First-principles data

Q: What does r2SCAN give for Tl4BaSBr4 (space group I4/m)?
A: The formation energy is -1.26 eV/atom.

Q: What does r2SCAN give for YbHgSn (space group P63mc)?
A: The formation energy is -0.58 eV/atom.

Task: estimate the r2SCAN+rVV10 result for Pa(BH4)4 (space group I-42m).
Answer: formation energy -0.17 eV/atom

Q: What does r2SCAN give for Li2ZrBr4Cl2 (space group Cc)?
A: The formation energy is -1.82 eV/atom.

Q: What does HSEsol give for LaGeCl7 (space group P-3)?
A: The formation energy is -1.70 eV/atom.

Q: What does r2SCAN+D4 give for dilithium selenide (Li2Se) (space group P63mc)?
A: The formation energy is -1.34 eV/atom.
Experimentally, Li2Se (Fm-3m) has a formation enthalpy of -425.8 kJ/mol (electrochemistry and calorimetry).

Q: What does r2SCAN give for HgAl2S4 (space group I-4)?
A: The formation energy is -0.99 eV/atom.

Q: What does r2SCAN+U give for MnOs2O6 (space group P312)?
A: The formation energy is -1.38 eV/atom.

Task: estimate the HSE06 result for rutile-type beryllium difluoride.
Answer: formation energy -3.10 eV/atom
In experiments on BeF2 (phase not stated), the formation enthalpy is -1000 kJ/mol (298 K).

Q: What does r2SCAN give for Ti4P3 (space group I-43d)?
A: The formation energy is -1.25 eV/atom.

Q: What does r2SCAN+U give for Ba2CoO3 (space group P-1)?
A: The formation energy is -2.36 eV/atom.

Q: What does r2SCAN give for BaCa2F6 (space group P63/mcm)?
A: The formation energy is -4.11 eV/atom.